Computed values

With r²SCAN+rVV10, we obtain for the (100) facet of Y4Mg3Co2 [P2/m, no. 10] an E_vac − E_F of 3.07 eV.

Calculations on the (100) facet of PdInSb [P4_2/mmc, no. 131] with DFT-r2SCAN yield an E_vac − E_F of 4.50 eV.

Calculations on Lu7CoW8O32 [C2, no. 5] with r²SCAN+U yield a net magnetic moment μ of 0.02 μB/atom.

Calculations on alpha-AlF3 [R-3c] with DFT-HSE06 yield a calculated E_gap of 10.71 eV. As measured, it has a band gap of 11.0 eV (approximate value).

Calculations on thortveitite (Sc2Si2O7) [C2/m, no. 12] with DFT-r2SCAN yield a G-modulus of 78 GPa and a Young's modulus of 204 GPa. In the lab, it shows a Young's modulus of 229 GPa (beta (type C), ceramic, 300 K, nanoindentation).

Calculations on K3Ir2Zn7 [I4/mmm, no. 139] with r²SCAN+rVV10 yield a ΔH_f of 0.00 eV per atom.

With DFT-PBEsol, we obtain for Ta2Al4C5 [R-3m, no. 166] an atomic volume of 11.1 Å3/atom.

With DFT-r2SCAN, we obtain for Y2Ag [I4/mmm, no. 139] a ΔH_f of -0.19 eV per atom.

With band alignment in G0W0 (on r²SCAN's bands), we obtain for the (0001) facet of hexagonal MoTe2 an ionization energy (G0W0) of 5.32 eV and a G0W0 electron affinity of the most stable surface of 4.26 eV. When the (0001) surface of MoTe2 (P63/mmc) is measured, the ionisation energy is 4.9 eV ((0001) face, photoemission). When MoTe2 (P63/mmc) is measured, the electron affinity is 4.14 eV (film, 5.6 nm, UPS valence edge combined with the Tauc gap).

Calculations on Ag2GaAlO4 [P2/m, no. 10] with DFT-r2SCAN yield a ΔH_f of -1.80 eV per atom.

Calculations on interstitial Na in Sr2RhO3 [Immm] with DFT-r2SCAN yield a volume change on inserting one Na atom of 12.7 Å³ and a change in total cell magnetisation on addition of one sodium atom of 0.70 μB.

Calculations on the (10-11) surface of Ti2Ge [P-62m] with DFT-r2SCAN yield a surface energy σ of 2.15 J/m^2.